HSE gives MgCd2ZnO4 (Pm) a calculated largest energy gap near the Fermi level of 2.024 eV and a calculated ε(lowest unoccupied) − ε(highest occupied) of 2.024 eV. rVV10 gives stishovite (SiO$_2$) (No. 136) a calculated direct band gap of 5.331 eV. Experiment gives SiO2 (P42/mnm) an optical gap of 8.75 eV (single crystal, 290 K, optical absorption threshold). PBE+D3(BJ) gives a sheet of TiSnSSe$_3$ (No. 6) (layer count 3) a mean nearest-neighbor separation of 2.539 Å, a vertical height h between the lowest and highest atoms of 15.11 Å and an average interlayer distance d of 5.971 Å. GGA-PBEsol gives the (010) surface of NiSi (No. 59) (8.1 Å thick) a γ$_{surf}$ of 1.90 J/m². GGA-PBEsol gives a sheet of W$_2$S$_3$Se (No. 8) (layer count 2) (remark: doubtful) an ionisation energy of 4.98 eV. LDA gives indium substituting for silicon (In$_{\mathrm{Si}}$) (site 1 of 2) in SnGeSi$_2$O$_8$ (No. 35) (on 1 of 4 sublattice sites) (remark: doubtful) a total spin magnetic moment of the cell of 0.322 μ_B and a maximum atom-resolved spin moment of 0.075 μ_B. MACE-MPA-0 (machine-learned potential) predicts that In$_4$AlP$_4$Sb (No. 8) has a bulk modulus B$_0$ of 66 GPa. rev-vdW-DF2 predicts that AlPN2 (C2/m) has a formation enthalpy of -0.63 eV per atom. HSE06@PBE gives a sheet of W$_2$MoS$_3$Se$_3$ (No. 8) (1 layer thick) a calculated direct band gap of 2.309 eV. r²SCAN predicts that a neutral vacancy on the hafnium sublattice (V$_{\mathrm{Hf}}$) (site 2 of 2) in Hf$_3$ZrO$_8$ (No. 111) (supercell size: 24 atoms) has a total spin magnetic moment of the cell of 4 μ_B and a maximum atom-resolved spin moment of 0.674 μ_B. rSCAN predicts that the (100) surface of BaCu$_2$S$_2$ (No. 139) (3.9 Å thick) has an ionisation energy of 2.22 eV. GGA-PBEsol gives the (11$\bar{2}$0) surface of In$_2$AlSb$_3$ (No. 156) (6.8 Å thick) a γ$_{surf}$ of 0.50 J/m². revPBE gives the (100) surface of HInO$_2$ (No. 31) (6.6 Å thick) an ionisation energy of 6.50 eV. GGA-PBE predicts that Ta$_4$NbC$_5$ (No. 166) has a density of states within about 0.4 eV of the Fermi energy of 0.337 states/eV per atom. GGA-PBE predicts that the (001) surface of KSbSe$_2$ (No. 13) (6.3 Å thick) has an E$_{vac}$ − E$_{CBM}$ of 3.78 eV. MACE-MPA-0 (machine-learned potential) gives RbTlBi$_2$O$_4$ (No. 5) a V/N of 23.7 Å^3/atom. MACE-MPA-0 (machine-learned potential) gives the (001) surface of HfZrO$_4$ (No. 4) (5.2 Å thick) a γ$_{surf}$ of 1.95 J/m². GGA-PBEsol gives the (001) surface of TiTe$_2$ (No. 227) (10.8 Å thick) a γ$_{surf}$ of 0.45 J/m². GGA-PBEsol gives Ga$_2$AlSbAs$_2$ (No. 5) an avg. distance from Sb to its 4 NNs of 2.618 Å. BLYP+D3(BJ) predicts that the (001) surface of SrSi2 (P4332) (8.1 Å film) (remark: doubtful: it includes the strain energy of another functional's geometry) has a γ$_{surf}$ of 1.22 J/m². HSE gives the (11$\bar{2}$0) surface of PbSnSSe (No. 160) (8.5 Å thick) an E$_{vac}$ − E$_{CBM}$ of 3.36 eV. GGA-PBE gives the (100) surface of Mg$_2$SnSiN$_4$ (No. 82) (7.1 Å thick) a mean nearest-neighbor separation of 1.864 Å, a geometric slab thickness excluding atomic radii of 6.433 Å and a shortest interatomic distance d$_{min}$ of 1.718 Å. optB88-vdW predicts that alpha-Rh$_2$As has a density of states within about 0.4 eV of the Fermi energy of 0.395 states/eV per atom. GGA-PBEsol gives the (110) surface of rock-salt AgCl (Fm-3m) (21.2 Å film) a γ$_{surf}$ of 0.38 J/m².